Calculated properties

Formula & Symmetry & measured & Theory & Result \\
\hline
Li3GaBr4 & Pm-3m & - & HSE06 hybrid DFT & computed direct gap E$_{g}$^dir 1.07 eV \\
Cr2TiO6 & P42/mnm & - & GGA-PBE & maximum local magnetic moment 1.69 μ_B; spontaneous magnetization 0.52 T; magnitude of the spin polarisation P at the Fermi energy 100 %; ferromagnetic stabilization energy relative to the lowest competing magnetic order 54 meV per magnetic atom \\
Mn3As & Cmcm & - & r2SCAN meta-GGA & mass density 6.51 g cm⁻³; energy above the convex hull of competing phases -2 meV per atom; cohesive energy 3.41 eV per atom; Fermi-level density of states 0.57 per eV per atom \\
α-CrO(OH) & No. 160 & volume = 8.67 Å³/atom (diffraction) & r2SCAN meta-GGA & atomic volume 9 Å³ per atom \\
KCr$_{2}$F$_{7}$ & No. 74 & - & r2SCAN+U & formation enthalpy -3.1 eV per atom \\
NaLiGeF$_{6}$ & No. 150 & - & r2SCANh & atomic volume 12 Å³ per atom \\
CrOF$_{2}$ & No. 9 & - & r2SCAN+U & current spin polarization along the optimal direction 0.0 %; maximal altermagnetic spin-splitting energy 0.00 eV; mean altermagnetic band splitting 0.000 eV; energy of the lowest non-altermagnetic order relative to the lowest altermagnetic order -238.4 meV per magnetic atom \\
RbBi$_{2}$BrF$_{6}$ & No. 164 & - & r2SCAN+rVV10 & magnetic moment 0.0 Bohr magnetons per atom \\